Measurements on SrTiO3 (Pm-3m) find a volume of 11.91 Å³/atom (diffraction).
Task: estimate the PBE+U result for cubic SrTiO3 (Pm-3m).
Answer: V/N 12.4 Å^3/atom

When TiNi (P21/m) is measured, the volume is 13.70 Å³/atom (diffraction).
Task: estimate the GGA-PBEsol result for tetragonal TiNi (P4/nmm).
Answer: V/N 13.1 Å^3/atom

Task: estimate the GGA-PBE result for tetragonal Pd4Se (P-42_1c).
Answer: V/N 16.2 Å^3/atom

Q: What does MACE-MPA-0 (machine-learned potential) give for orthorhombic Ba2SrHf3O9 (Cmmm)?
A: The V/N is 14.6 Å^3/atom.

Task: estimate the MACE-MPA-0 (machine-learned potential) result for tetragonal LaMn4Al8 (I4/mmm) (-1.5% isotropic strain within the (001) plane).
Answer: V/N 15.3 Å^3/atom

Experimentally, unstrained Ba2CoWO6 (Fm-3m) has a volume of 13.33 Å³/atom (diffraction).
Q: What does GGA-PBEsol give for double perovskite Ba2CoWO6 (-0.75% isotropic strain within the (001) plane)?
A: The V/N is 12.8 Å^3/atom.

Q: What does MACE-MPA-0 (machine-learned potential) give for tetragonal HgPtP (P4/nmm) (under 1.5 GPa pressure)?
A: The V/N is 18.4 Å^3/atom.

Task: estimate the MEAM (force field) result for Mn2CoNi (Pmmm) (-1.5% biaxial strain in the (001) plane).
Answer: V/N 11.4 Å^3/atom

Experimentally, ZnS (R3m) has a volume of 19.85 Å³/atom (15-layer polytype, diffraction).
Task: estimate the Stillinger-Weber (force field) result for 15R-ZnS.
Answer: V/N 19.7 Å^3/atom

Q: What does GGA-PBE give for hexagonal Co5Cu3 (P-6m2) (-2.4% isotropic strain within the (0001) plane)?
A: The V/N is 11.0 Å^3/atom.

Experimentally, NiSi (Pnma) has a volume of 12.10 Å³/atom (diffraction).
Task: estimate the PW91 result for B31 NiSi.
Answer: V/N 12.3 Å^3/atom

Task: estimate the rev-vdW-DF2 result for tetragonal WAl3 (I4/mmm).
Answer: V/N 15.1 Å^3/atom

Task: estimate the PET-MAD-S 1.6 (machine-learned potential) result for trigonal AuInSe2 (P3m1).
Answer: V/N 28.1 Å^3/atom

Q: What does GGA-PBE give for rhombohedral Hg2NI (R3m) (under 2 GPa pressure)?
A: The V/N is 25.8 Å^3/atom.

Q: What does GGA-PBE give for orthorhombic Na2TaNbO6 (Amm2) (ε_[010] = +2.4%, uniaxial)?
A: The V/N is 12.8 Å^3/atom.

Q: What does GGA-PBEsol give for monoclinic KNaTiO3 (C2/c)?
A: The V/N is 14.2 Å^3/atom.

Q: What does PBE+D3(BJ) give for W2TiReS8 (P3m1) (-1% uniaxial strain along [11-20])?
A: The V/N is 17.4 Å^3/atom.

In the lab, NbIr3 (Pm-3m) at ambient pressure shows a volume of 14.75 Å³/atom (diffraction).
Q: What does PET-OMat-S (machine-learned potential) give for Cu3Au-type NbIr3 (under 7.5 GPa pressure)?
A: The V/N is 14.8 Å^3/atom.

Q: What does GFN1-xTB (tight binding) give for In4PAs2Sb (P3m1) (P3m1 order with 10% unlike pairs)?
A: The V/N is 29.1 Å^3/atom.

Task: estimate the AM05 result for trigonal HgZn3S3Se (P3m1).
Answer: V/N 21.5 Å^3/atom

Q: What does GGA-PBE give for PtNi (R-3m)?
A: The V/N is 13.6 Å^3/atom.

Q: What does DFT-LDA give for orthorhombic BiSbS2I2 (Pmn2_1) (ε_[100] = +1.5%, uniaxial)?
A: The V/N is 28.1 Å^3/atom.

Task: estimate the MACE-MPA-0 (machine-learned potential) result for monoclinic Ti3NiSi4 (Pm).
Answer: V/N 14.0 Å^3/atom

Task: estimate the GGA-PBEsol result for tetragonal SiGe (I-4m2).
Answer: V/N 16.6 Å^3/atom